Calculated properties

HgP2Cr2O8 [Fddd]; r2SCAN meta-GGA; largest spin moment on one atom: 3.650 μB
Mn3NiV8O16 [Cm]; r2SCAN meta-GGA; largest spin moment on one atom: 4.440 μB
FeZnO2 [P4mm]; HSE03; largest spin moment on one atom: 3.370 μB
SrGd2Si2Se8 [Cc]; PBE+U; largest spin moment on one atom: 6.880 μB
La2MnFeO6 [P4/mmm]; DFT (PBE) (remark: doubtful); largest spin moment on one atom: 3.239 μB
Nd2NiO4 [I4/mmm], external pressure of 3 GPa; DFT (PBE) (remark: not the ground state); largest spin moment on one atom: 2.965 μB [lab value: Nd2NiO4 (low-temperature tetragonal (LTT) Ruddlesden-Popper, P42/ncm) at ambient pressure: ordered moment 3.2 μB (powder, for Nd, 1.5 K, earlier experiment)]
V4Ni4SnSi3 [P-43m], -2.4% uniaxial strain along [111]; DFT-LDA; largest spin moment on one atom: 1.051 μB
Fe4Zr4Ge7 [Fmmm]; DFT (PBE); largest spin moment on one atom: 1.440 μB
NiBr3 [R-3], cell parameters taken from CrBr3; rev-vdW-DF2; largest spin moment on one atom: 0.652 μB
MnZrO3 [R3c]; DFT (PBE) (remark: not the ground state); largest spin moment on one atom: 4.488 μB
Sr3ZrTiRuO9 [P3m1], -0.8% uniaxial deformation along [0001]; DFT (PBEsol); largest spin moment on one atom: 1.026 μB; energy relative to the unstrained cell: 0.499 meV/atom; uniaxial stress, positive in tension: -1.645 GPa
VNbO4 [P-4m2]; DFT (PBEsol); largest spin moment on one atom: 1.724 μB